Calculated properties

Crystal & Space group & Theory & Atomic volume [Å³/atom] & expt. \\
\hline
Na2PtC2 & P-3m1 & r2SCAN+rVV10 & 17.7 & - \\
lithium cyanate (LiOCN) & R3m, rhombohedral & rev-vdW-DF2 & 10.8 & - \\
HfS$_2$I$_2$ & C2/m, monoclinic & r2SCAN+rVV10 & 31.1 & - \\
Cu$_4$KS$_3$ & P4/mmm, tetragonal & r2SCAN+rVV10 & 16.9 & - \\
Y7In3C2 & Cmmm & r2SCAN & 24.3 & - \\
phosphoryl nitride (PON) & Pna2$_1$, orthorhombic & r2SCAN & 12.4 & - \\
rhombohedral Ca$_2$ScTaO$_6$ & R3, #146 & r2SCAN & 12.4 & - \\
AlMgGe & P4/nmm, tetragonal & r2SCAN & 18.5 & - \\
RbBiCl2F2 & Cmcm & r2SCAN+rVV10 & 22.7 & - \\
HfAlF$_7$ & Cmme, orthorhombic & r2SCAN & 11.3 & - \\
Ca$_2$Ba$_2$As & C2/m, monoclinic & r2SCAN & 46.5 & - \\
CuNaSe & P4/nmm, tetragonal & r2SCAN & 18.7 & volume = 19.11 Å³/atom (diffraction) \\
NH$_4$GaHBr$_3$ & P2$_1$3, cubic & HSE06+D3 & 20.1 & - \\
KBCl4 & I41/a & r2SCAN+rVV10 & 24.6 & - \\
LiAu2Br4 & P-42m & rev-vdW-DF2 & 30.0 & - \\
NaSrAs & Pnma & HSE06+D3 & 25.3 & NaSrAs (P-62m): volume = 27.04 Å³/atom (diffraction) \\
PtMgLa$_2$O$_6$ & P2$_1$/c, monoclinic & r2SCAN & 12.5 & - \\
orthorhombic perovskite cadmium metastannate & - & r2SCAN & 12.1 & - \\
Be$_2$CaSb$_2$ & P$\bar{3}$m1, trigonal & r2SCAN & 22.2 & - \\
tantalum trisulphide (TaS$_3$) & P2$_1$/m, monoclinic & vdW-DF3-opt2 & 17.9 & TaS3 (C2/m): volume = 19.46 Å³/atom (293 K, diffraction) \\
Ni$_2$CaAs$_2$ & I4/mmm, tetragonal & PBE & 16.8 & - \\
AlCu$_3$Li$_2$ & R$\bar{3}$m, rhombohedral & r2SCAN & 14.1 & - \\
YbAu & Pm-3m & r2SCAN+rVV10 & 22.1 & volume = 23.02 Å³/atom (diffraction) \\
CdPb$_6$TeO$_{10}$ & C222$_1$, orthorhombic & r2SCAN & 17.0 & - \\